Q: What does PBE+rVV10L give for wurtzite carborundum (remark: doubtful: it includes the strain energy of another functional's geometry)?
A: The ΔEf is -0.3 eV atom⁻¹.
Experiment gives SiC (β, cubic, F-43m) a formation enthalpy of -65.3 kJ/mol (298 K).

Q: What does PBEsol give for monoclinic BaSeS (space group Cc)?
A: The B0 is 38 GPa.

Task: estimate the PBEsol result for tetragonal Ta2PbLi2O7 (space group I4/mmm).
Answer: atomic volume 12 Å^3/atom

Q: What does PBE+D3(BJ) give for a neutral Se antisite on the S site (site 2 of 4) in trigonal Ga2SeS (space group P3m1) (48-atom simulation cell)?
A: The mean outward relaxation of the nearest neighbours around the defect is 0.055 Å and the largest displacement of a host atom is 0.056 Å.

Task: estimate the PBEsol result for the orthorhombic WNbGe2Si2 (010) surface (space group Amm2) (9.4 Å thick) (remark: doubtful: it includes the strain energy of another functional's geometry).
Answer: E_surf 2.1 J/m^2

Q: What does PBEsol give for V6GaGe (space group Pm-3) (remark: doubtful)?
A: The electronic DOS in a window of about ±0.4 eV centered on the Fermi energy is 1.312 states/eV per atom and the spin polarization near the Fermi level is -7.75 %.

Q: What does rev-vdW-DF2 give for a two-dimensional crystal of Sn2Pb2SeS5 (remark: doubtful)?
A: The E_vac − EF is 6.6 eV.

Q: What does PBEsol give for KO3Cl phase II (space group R3m) (remark: doubtful: two programs disagree under PBEsol)?
A: The harmonic mean of the directional hole effective masses is 2.457 m_0.

Task: estimate the HSE06@PBE result for a two-dimensional crystal of ε-gallium monoselenide (1-layer-thick film).
Answer: calculated band gap Eg 2.8 eV
Experiment gives GaSe (trilayer, P-6m2) a band gap of 2.3 eV (few layers, film, 3 layers, scanning tunnelling spectroscopy).

Task: estimate the r2SCAN result for the orthorhombic NiPd2Co (110) surface (space group Pmm2) (10.6 Å thick).
Answer: electronic DOS in a window of about ±0.2 eV centered on the Fermi energy 0.902 states/eV per atom, spin polarization near the Fermi level -68.38 % and maximum local spin moment 2.228 Bohr magnetons

Task: estimate the PBEsol result for the (100) surface of Hf3Ge2 (space group P4/mbm) (10.8 Å film).
Answer: E_vac − EF 3.9 eV

Q: What does LDA give for a two-dimensional crystal of trigonal titanium disulphide (space group P-3m1) (thickness of 5 layers)?
A: The E_vac − EF is 6.1 eV.